Calculated properties

r2SCAN+rVV10 predicts that Bi2In3Sb4S12Cl3 [C2/m] (remark: without LO-TO splitting) has a top optical phonon of 308 cm-1. DFT (r2SCAN) gives BaTa2O6 [Fm-3m] (remark: without LO-TO splitting) a top optical phonon of 928 cm-1. r2SCAN0 gives Cs2Hf3O6(O2) [P21/m] (remark: without LO-TO splitting) a top optical phonon of 995 cm-1. PBE0 gives HfO2 (hafnium oxide) [C2/m] (remark: without LO-TO splitting) a top optical phonon of 797 cm-1. When HfO2 (P21/c) is measured, the highest zone-centre phonon is 773 cm⁻¹ (Raman scattering).